Mg4Sc3Ag (P4/mmm) | HSE06 | density of states within about 0.4 eV of the Fermi level 0.601 states/eV per atom
Ti4MoNi intermetallic (No. 123), V_Mo^0 center, 24-atom supercell | r2SCAN | mean outward shift of the defect site's first shell of neighbours -0.012 Å | largest shift of a host atom 0.091 Å
Ga2TeS (No. 12), 2D form, 1-layer slab | rVV10 | electron affinity 4.56 eV
hafnium titanium zirconium nitride HfTi3Zr8N4 (No. 12) | optB88-vdW | calculated band gap 0.00 eV
Co4Cu7Al intermetallic (No. 8) | r2SCAN | density of states within about 0.4 eV of the Fermi level 0.602 states/eV per atom | spin polarisation near the Fermi level -49.00 % | largest spin moment on one atom 1.749 μB
Y8CuAu5Zn2 (I4/mmm) | PBEsol | bulk modulus 85 GPa
Ge2SbSe3 (No. 11) | rMS-RPBEl | density of states within about 0.4 eV of the Fermi level 0.210 states/eV per atom
Mo2SSe2Te, O_S center in a sheet, sublattice concentration 1/6 | r2SCAN+D3(BJ)-ATM | substitution energy -1.05 eV
TiRhCu4 intermetallic (No. 216) | r2SCAN | lattice constant a 6.693 Å
Y5Bi4S (I4/m), (001) surface, 6.1 Å film | r2SCAN+SOC | work function 3.56 eV
hexagonal lithium peroxide (No. 194), Cu_Li center (site 2 of 2), 25% Cu substitution | HSE06 | calculated widest gap near the Fermi level 2.559 eV | calculated gap between filled and empty levels 0.807 eV | net spin moment of the cell 2 μB | largest spin moment on one atom 0.837 μB; vs experiment: undoped LiO (P63/mmc): optical gap = 3.0 eV (powder, 295 K, UV/Vis diffuse reflectance)
(010)-oriented Ge2Sb2SeTe4 surface (No. 8), thickness t = 11.8 Å | rMS-RPBEl | ionization energy 4.57 eV